Re2Se3Te in Pmn21 was studied in PBEsol, where its density of states within about 0.4 eV of the Fermi level equals 0.743 states/eV per atom.
half-Heusler SnInLi was studied in PBEsol, where its volume equals 24.8 Å³ per atom. In the lab, it shows a volume of 24.80 Å³/atom (diffraction).
A nanosheet of SnSb₂Te₄ (in-plane ε_xx = ε_yy = +1%) was studied in PBE+SOC, where its ionization potential equals 4.85 eV.
Within PBEsol, trigonal Zn₆S₅Se in P3m1 ((0001) biaxial strain, ε = +0.75%) is found to have a hole mass (harmonic mean over directions) of 0.404 m_e, an energy relative to the unstrained cell of 0.873 meV/atom and a mean in-plane stress, positive in tension of 1.133 GPa.
Within LDA, cubic ZrC is found to have a density of states within about 0.2 eV of the Fermi level of 0.153 states/eV per atom and a mean Fermi velocity of 5.549 10⁵ m/s.
Within PET-OMAD-S (machine-learned potential), tetragonal InGaSe₂ (indium gallium selenide) in I4/mcm is found to have a volume of 24.6 Å³ per atom.
Within SevenNet-0 (machine-learned potential), monoclinic Ni₄Mg₃Si₃ (nickel magnesium silicide) in Pm is found to have a volume of 14.2 Å³ per atom.
Within PET-OMAD-S (machine-learned potential), orthorhombic Pd₃Cu intermetallic in Cmmm ((001) biaxial strain, ε = +1.6%) is found to have a volume of 14.1 Å³ per atom.
Within WC, a nanosheet of PtZrS₂Se₂ (remark: doubtful) is found to have an ionization potential of 5.91 eV.
Within MACE-MPA-0+D3(BJ) (machine-learned potential), trigonal Hf₂SSe₃ in P3̄m1 (P3̄m1 configuration, 12% heteroatomic pairs) is found to have a volume of 23.2 Å³ per atom.
InGaTe2 in P-6m2 was studied in PBE+D3(BJ) (remark: without LO-TO splitting), where its highest zone-center phonon frequency equals 271 cm⁻¹.
Within SevenNet-l3i5 (machine-learned potential), orthorhombic Cu₃ZnO₄ (copper zinc oxide) in Pmm2 is found to have a bulk modulus of 97 GPa.